Cd1 Cs1 Se3 Y1 in Cmcm, no. 63 by DD-RSH-CAM with spin-orbit coupling => computed Eg 3.66 eV [observed: optical gap = 2.54 eV (for light along the 11.1 Å axis, at an unstated temperature, by optical absorption, on a single crystal)]
Cl4 Mn1 Tl2 in I4/mmm, no. 139 by HSE06 => computed Eg 4.40 eV
NaNbS2 in P63/mmc by DD-r²SCANH with spin-orbit coupling => computed Eg 1.21 eV
Rh2O3 in R-3c by an optimally tuned hybrid with spin-orbit coupling => computed Eg 1.50 eV [observed: band gap = 1.4 eV (I)]
B6 Ca1 Hf1 Mg6 O18 in R-3, no. 148 by HSE06 => computed Eg 5.95 eV
Ge1 Na1 O5 Ta1 in C2/c, no. 15 by HSE06 => computed Eg 5.16 eV
Ag1 Cu1 Hg1 S4 Sn1 in I-4, no. 82 by HSE06 => computed Eg 0.75 eV
B1 Cu1 Hg2 Se4 in I-4, no. 82 by HSE06 => computed Eg 0.76 eV
Al2 Ba4 S5 Te2 in P4/mbm, no. 127 by HSE06 => computed Eg 3.56 eV
O6 Pt1 Sr1 Te1 in P312, no. 149 by HSE06 => computed Eg 4.07 eV
SiAs4Te7 in P-3m1 by HSE06 => computed Eg 0.36 eV
Bi1 Sc1 Se3 in Pnma, no. 62 by HSE06 => computed Eg 1.69 eV
Bi1 K1 O2 in C2/c, no. 15 by G0W0 with spin-orbit coupling => computed Eg 3.38 eV
wolframite-type GaTaO4 by HSE06 => computed Eg 5.17 eV [observed: band gap = 4.61 eV (powder, diffuse reflectance)]
Ba1 Ca1 Fe1 N2 in C2/m, no. 12 by HSE06 => computed Eg 1.70 eV
La2 O4 Zn1 in Cmce, no. 64 by HSE06 => computed Eg 3.53 eV